Simulation summary

Ge3SSeTe (P3m1), Al substituting for Ge (next to 3 S and 3 Se), 1 in 12; LAK (remark: doubtful: it includes the strain energy of another functional's geometry); substitution energy E_sub: -0.4 eV
ScAlN2 (C2/m), Ga substituting for Al, under +1% of biaxial strain in the (001) plane ({311} on the underlying cubic axes), 1 in 8; DFT-PBEsol; lattice parameter a: 10.13 Å; b: 3.055 Å; c: 5.253 Å; mean dopant–neighbour distance over the 6 closest atoms: 2.170 Å; lattice volume change on a per-atom basis: 0.326 %
hafnium nitride chloride (Pmmn, No. 59); r2SCAN+rVV10; theoretical widest band gap in the vicinity of the Fermi level: 2.576 eV; theoretical energy gap between occupied and unoccupied states: 2.576 eV; vs observed: HfNCl (β, R-3m): band gap 3.5 eV (indirect, approximate)
4Hc-tantalum diselenide (P63mc, No. 186), freestanding sheet, 4 monolayers; PBE+D3(BJ); work function Φ: 5.4 eV; vs observed: TaSe2 (P63/mmc): work function 5.5 eV (film, 4 layers, in-situ ultraviolet photoemission)